| Compound | Symmetry | System | Functional | Remark | Result | experimental value |
|---|---|---|---|---|---|---|
| Ga4P3As | Amm2, No. 38 | - | DFT-PBE | - | calculated density 4.307 g/cm³; avg. NN distance rNN 2.395 Å; cell length a 3.934 Å; b 7.869 Å; unit cell dimension c 11.13 Å; Ga-site bond length averaged over the 4 nearest neighbours 2.410 Å | - |
| In2PAs | P3m1 | - | DFT-PBEsol | - | atomic volume 27 Å3/atom | - |
| SnGeTe4 | Cmc21, No. 36 | - | rev-vdW-DF2 | - | atomic volume 31 Å3/atom | - |
| rhombohedral GaLaO3 | R-3c | +1.2% biaxial strain in the (0001) plane | DFT-r2SCAN | - | calculated lowest direct bandgap 4.287 eV | unstrained GaLaO3 (Pnma): band gap 4.4 eV |
| MgZn5O6 | P3m1 | -2% uniaxial strain along [1-100] | rigid-ion Morse (force field) | - | ΔE vs. the undeformed cell 1.463 meV per atom; uniaxial tensile stress (negative in compression) -1.957 GPa | - |
| Cd6HgTe7 | R3m | +3% uniaxial strain along [0001] | DFT-PBE | doubtful: the gap is so narrow that the bands may be crossed or inverted | calculated band gap 0.1 eV | - |
| Al2AsSb | R3m, No. 160 | - | DFT-PBEsol | - | calculated lowest direct bandgap 0.564 eV | - |
| HfGeO4 | P-4m2, No. 115 | - | SevenNet-l3i5 (machine-learned potential) | - | atomic volume 11 Å3/atom | HfGeO4 (I41/a): volume 10.34 Å³/atom (diffraction) |